Simulation summary

compound	symmetry	functional	result	measured
monoclinic Li₂ZrO₃	C2/c, #15	optB86b-vdW	formation energy -2.91 eV/atom	formation enthalpy = -1762 kJ/mol, or -3.044 eV/atom (298 K, Kubaschewski's thermochemical tables)
CeOs4P12	Im-3	HSE06+D3	spin magnetic moment of Ce 0.87 μ_B	-